Calculated properties

Compound, Symmetry, Case, Functional, Remark, Result, experiment
cinnabar-phase CdTe, -, +0.5% strain applied along the [1-100] axis, PBEsol, -, volume 30.4 Å^3/atom, unstrained CdTe (F-43m): volume 34.01 Å³/atom (diffraction)
KNa2BP2, I4/mmm, -, PET-OMat-S (machine-learned potential), without LO-TO splitting, highest optical phonon frequency at Γ 1125 cm⁻¹, -
MoSnPb, Ima2, -, PBEsol, -, volume 21.2 Å^3/atom, -
ZrSi2C3, I-4m2, -, PET-OMAD-S (machine-learned potential), -, volume 12.2 Å^3/atom, -
Ti2Cu3Ag, P-6m2, -, PBEsol, -, ΔEf -0.06 eV per atom, -
In4GaAl3As8, P-4m2, -, r²SCAN, -, ΔEf -0.47 eV per atom, -
In4AlP5, R3m, -, PET-OMAD-S (machine-learned potential), -, G_Hill 32.55 GPa; Young's modulus (Voigt–Reuss–Hill average) 84.31 GPa; elastic constant C11 118.1 GPa; elastic constant C12 46.38 GPa; elastic constant C13 39.92 GPa; elastic constant C33 128.4 GPa, -
Zr6CuAg, Pm-3, -, MACE-MPA-0 (machine-learned potential), without LO-TO splitting, highest optical phonon frequency at Γ 180 cm⁻¹, -
LiCdP, R-3m, -, GW (G0W0 from PBEsol), -, computed energy gap 1.43 eV, "LiCdP (half-Heusler, F-43m): band gap 1.3 eV"
PbPtO4, P2/m, at the lattice parameters of SnPtO4, HSE06, -, computed energy gap 1.76 eV, -
Hg3MgS2Se2, Cmm2, -, r²SCAN, -, computed energy gap 0.49 eV, -
BaSrAg, I4mm, -, r2SCAN+rVV10, doubtful, ⟨vF⟩ 3.755 10⁵ m/s, -
Mg2TiO4, P-3m1, "+4.5% shear, axes [1-100] and [0001]", r²SCAN, without LO-TO splitting, highest optical phonon frequency at Γ 773 cm⁻¹, "unstrained Mg2TiO4 (alloy, Fd-3m): highest zone-centre phonon 728 cm⁻¹ (Raman spectroscopy)"
Rh2O3(II)-type Ga2O3, -, ε_biax = +0.5% in the (010) plane, DSH, -, computed energy gap 5.42 eV, unstrained Ga2O3 (C2/m): band gap 4.9 eV (bulk)
Si5C3, I-42m, -, Tersoff (force field), -, volume 12.5 Å^3/atom, -
Ge2Bi2S5, P-3m1, -, HSE06, -, computed energy gap 0.99 eV, -